Simulation summary

Within SevenNet-0 (machine-learned potential), GeSi2C2 [R3m, no. 160] (remark: doubtful: it includes the strain energy of another functional's geometry) is found to have a formation energy of 0.6 eV per atom. Mg2CrMoO8 [Amm2, no. 38] (-0.75% [100] uniaxial strain) was studied in PBEsol, where its lattice constant a equals 6.314 Å, its lattice constant b equals 5.626 Å, its lattice constant c equals 8.469 Å, its density equals 3.583 g/cm³, its mean distance to the nearest neighbour equals 1.754 Å and its shortest distance from O to its first shell of neighbours equals 1.616 Å. MoNiSi [F-43m, no. 216] (lattice fixed to that of NbNiSi) was studied in PBEsol, where its elastic constant C12 equals 139.9 GPa, its elastic constant C44 equals 47.14 GPa, its largest spin moment on one atom equals 0.823 μB, its Poisson's ratio (Hill average) equals 0.380, its longitudinal speed of sound in a polycrystal equals 5.702 km/s and its transverse speed of sound in a polycrystal equals 2.512 km/s. PbSi7 [Pm] was studied in PBEsol, where its bulk modulus equals 79 GPa. A sheet of WSe2 was studied in PBE, where its calculated smallest direct gap equals 1.702 eV. Cd3In2SiO8 [Cm, no. 8] was studied in PBE, where its formation energy equals -1.3 eV per atom. Within r2SCAN, BaCu2S2 [I4/mmm, no. 139] is found to have a lowest optical phonon at the zone centre (negative if imaginary) of 77.60 cm⁻¹. rock-salt LaAs (-3.6% biaxial strain in (001), no Poisson relaxation) was studied in r2SCAN (remark: doubtful), where its density of states within about 0.2 eV of the Fermi level equals 0.063 states/eV per atom. HfTa2Nb3C6 [Cm, no. 8] was studied in PBEsol, where its density of states within about 0.4 eV of the Fermi level equals 0.319 states/eV per atom. MgZn2O3 [Cmc21, no. 36] was studied in PBE (remark: doubtful), where its hole mass (harmonic mean over directions) equals 0.761 m_e. ZrBr4 [P2/c] (+1.5% biaxial strain in the (001) plane) was studied in HSE06@PBE, where its calculated smallest direct gap equals 4.257 eV. Fe7Co [Im-3m] (+2% biaxial strain in the (001) plane) was studied in r2SCAN, where its volume equals 12 Å³ per atom. Within PBE, GeSi2 [P-3m1, no. 164] ((0001)-plane biaxial strain: +2%) (remark: without LO-TO splitting) is found to have a highest zone-center phonon of 475 cm⁻¹. Within r2SCAN, Ge3Si [P-4m2, no. 115] ((100)-plane biaxial strain: -2%) is found to have a volume of 21 Å³ per atom. Within LDA, CdZnSeTe [Pmm2, no. 25] is found to have a volume of 25 Å³ per atom. Experimentally, unstrained GaN (P63mc) has a volume of 11.52 Å³/atom (diffraction). Within PBE+D2, NaCl-type GaN ((001)-plane biaxial strain: -4.5%) is found to have a volume of 9 Å³ per atom. GeSiSb2Cl2 [Pmm2] was studied in PBE+D3(BJ) (remark: doubtful), where its density of states within about 0.2 eV of the Fermi level equals 0.403 states/eV per atom. Measurements on unstrained WO3 (P21/c) find a volume of 13.24 Å³/atom (diffraction). Within PBEsol, WO3 [Pm-3m, no. 221] ((001)-plane biaxial strain: +2.4%) is found to have a volume of 14 Å³ per atom. A sheet of ZrPtS2Te2 was studied in RPBE (remark: doubtful), where its electron affinity equals 4.4 eV. Within PET-MAD-S 1.6 (machine-learned potential), Hf2ZrTiO8 [P2, no. 3] ((001)-plane biaxial strain: -1%) is found to have an energy relative to the unstrained cell of 2.272 meV/atom and a mean in-plane stress, positive in tension of -2.662 GPa. Within PBE, GaBBi2 [P3m1] (+1.6% biaxial strain in the (0001) plane, other dimensions held) is found to have a density of states within about 0.2 eV of the Fermi level of 0.230 states/eV per atom and a mean in-plane stress, positive in tension of 1.624 GPa. Within rSCAN, Pb2Zn2SeSTe2 [P3m1] (remark: doubtful: the cell isn't fully relaxed) is found to have a volume of 33 Å³ per atom. Within LDA, Al3B3N5P [Amm2] is found to have a volume of 12 Å³ per atom. CdHgZnSe3 [Imm2, no. 44] was studied in PBEsol, where its volume equals 26 Å³ per atom.